CdSSeTeZn2 (Cm) | HSE06 | effective mass of electrons: 0.14 m_e
Al5As3Sb2 (Imm2), ε_biax = +1% in the (001) plane | r2SCAN (remark: without LO-TO splitting) | ω_max(Γ): 353 cm⁻¹
Se4Sn5Te (I4/mmm) | r2SCAN | E_f: -0.36 eV atom⁻¹
B5N4P (I-4) | PBEsol | elastic constant C13: 152.9 GPa | elastic constant C33: 623.6 GPa | elastic constant C44: 339.5 GPa | Poisson's ratio (Voigt–Reuss–Hill average): 0.140 | hardness (Vickers, empirical estimate): 44.11 GPa | longitudinal wave velocity of the polycrystalline aggregate: 14.37 km s⁻¹
C2GeSi (R3m), under +3.6% shear between [1-100] and [0001] | PBEsol0 | computed minimum vertical band gap: 3.091 eV
C3SiTaTi (P3m1) | r2SCAN | min. optical phonon freq. at Γ (imag. as negative): 88.78 cm⁻¹
O9Sr3Ti2Zr (P-3m1) | CAM-B3LYP (remark: without LO-TO splitting) | ω_max(Γ): 873 cm⁻¹
Z phase (CrNTa), ε_biax = +1.5% in the (001) plane | r²SCAN+rVV10 | atomic volume: 11.2 Å³/atom
Al2GaN4Sc (Pmm2) | LDA (remark: doubtful: it includes the strain energy of another functional's geometry) | E_f: -1.47 eV atom⁻¹
HfZr3Hg2 (P4mm) | MS-B86bl | E_f: -0.26 eV atom⁻¹
Hf3IrZr2 (R-3m) | HSE06 | DOS near E_F (about ±0.2 eV): 0.862 states/eV per atom
CH3Cl (Cmc21) | optB88-vdW | min. optical phonon freq. at Γ (imag. as negative): 78.84 cm⁻¹
SSe3TeZn5 (Imm2) | SG4 | harmonic average of the effective mass of holes over crystal directions: 0.251 m_e
GeSe6Sn2 (R-3) | PBEsol | computed minimum vertical band gap: 0.505 eV
GePdTi (F-43m), ε_biax = -0.75% in the (110) plane | PET-OMat-S (machine-learned potential) | atomic volume: 17.5 Å³/atom; vs measured: unstrained GePdTi (P-62m): volume 15.52 Å³/atom (293 K, diffraction)
S3SeTiZr (Cm) | B3PW91 | computed minimum vertical band gap: 1.362 eV
rhombohedral boron nitride, under 1 GPa pressure | rev-vdW-DF2 | atomic volume: 8.6 Å³/atom; vs measured: BN (F-43m) at ambient pressure: volume 5.91 Å³/atom (diffraction)
Co2MnSn (Fm-3m) | LDA | magnetic moment per atom: 1.26 Bohr magnetons per atom; vs measured: saturation moment per atom 1.27 μB
4H-Ag (P63/mmc) | PBEsol (remark: without LO-TO splitting) | ω_max(Γ): 180 cm⁻¹
Mg2PtSnSr (Fmm2) | PBEsol | computed band gap: 0.00 eV
CaMgRb2Sb2 (P-4m2) | AM05+SOC | atomic volume: 37.0 Å³/atom
Ga2Sb2SeSTe4 (P2/m) | rev-vdW-DF2 (remark: doubtful) | DOS near E_F (about ±0.2 eV): 0.422 states/eV per atom
Ag2Cu2LaMg (P-3m1), lattice fixed to that of MgLaAg2Zn2 | HSE06 | min. optical phonon freq. at Γ (imag. as negative): 54.94 cm⁻¹
alpha-vanadium(V) oxide | evGW0@r²SCAN | computed band gap: 4.06 eV; vs measured: band gap 2.17 eV (n-type, bulk oxide)
LiPbRhZr (F-43m) | RPA@r²SCAN | E_f: -0.59 eV atom⁻¹
lithium niobate (P4mm) | LDA | computed minimum vertical band gap: 2.605 eV; vs measured: LiNbO3 (R3c): smallest direct gap 3.9 eV (single crystal, 298 K, direct transition)
Ge2S3Te (Pmn21) | rVV10 (remark: without LO-TO splitting) | ω_max(Γ): 365 cm⁻¹
Li2ZnSiS4 (I-4) | HSE06+BSE | n at 589 nm including e–h interaction: 2.313
YHfN2 (R-3m) | PET-OMat-S (machine-learned potential) | E_f: -1.86 eV atom⁻¹
Al4Ir2Pt (R-3m) | HSE06 | atomic volume: 14.8 Å³/atom
CaGa4V2 (I4/mmm) | LDA | E_f: -0.36 eV atom⁻¹
BY5 (R-3m) | PET-OMat-S (machine-learned potential) | bulk elastic modulus: 33 GPa